Calculated properties

| compound | symmetry | expt. | theory | remark | result |
|---|---|---|---|---|---|
| MnPSe3 | R-3 | - | HSEsol | - | volume 24 Å³/atom |
| jeppeite (K2Ti6O13) | C2/m | - | revTPSS | - | energy of formation -3.0 eV/atom |
| thallous oxide | R-3m | volume = 22.51 Å³/atom (diffraction) | DFT-PBEsol | - | volume 22 Å³/atom |
| monoclinic zirconium dioxide | P21/c | volume = 11.72 Å³/atom (diffraction) | r²SCAN+rVV10 | - | volume 12 Å³/atom |
| klockmannite CuSe | P63/mmc | volume = 19.31 Å³/atom (diffraction) | vdW-DF2 | - | volume 23 Å³/atom |
| CuV2S4 | Fd-3m | a = 9.808 Å (spinel) | RPBE | - | lattice constant a 9.990 Å |
| α-titanium silicocarbide | - | Debye temperature = 784 K (polycrystal, from elastic constants, ultrasonic pulse-echo) | HSEsol | - | Debye temperature 865 K |
| BaNd2Ti3O10 | P21/m | volume = 12.99 Å³/atom (diffraction) | DFT (LDA) | it relaxed far from the starting structure | volume 13 Å³/atom |
| AlB2-type yttrium diboride | P6/mmm | volume = 11.98 Å³/atom (diffraction) | rev-vdW-DF2 | - | volume 12 Å³/atom |
| potassium triborate | P21/c | - | r²SCAN+D3 | - | lattice constant a 9.216 Å; lattice constant b 6.624 Å; lattice constant c 21.027 Å; cell angle β 94.64 degrees |
| chalcopyrite AgGaS2 | I-42d | a = 5.755, c = 10.28 Å (chalcopyrite, 298 K) | PBE0 | - | lattice constant a 5.766 Å; lattice constant c 10.441 Å |
| α-K2Hg3Sn2S8 | - | - | vdW-DF3-opt2 | - | energy of formation -0.6 eV/atom |
| green phase Er211 | - | - | r²SCAN+rVV10 | 4f levels left out | calculated band gap 1.6 eV |
| diamond cubic silicon | - | volume = 20.02 Å³/atom (300 K, diffraction) | HSEsol | - | volume 20 Å³/atom |
| diindium tritelluride | Imm2 | In2Te3 (F-43m): smallest direct gap = 1.14 eV (298 K) | HSE06, corrected for spin-orbit coupling | - | calculated least direct gap 0.88 eV |
| tungsten(VI) oxytetrachloride | I4 | volume = 23.94 Å³/atom (diffraction) | HSEsol | - | volume 26 Å³/atom |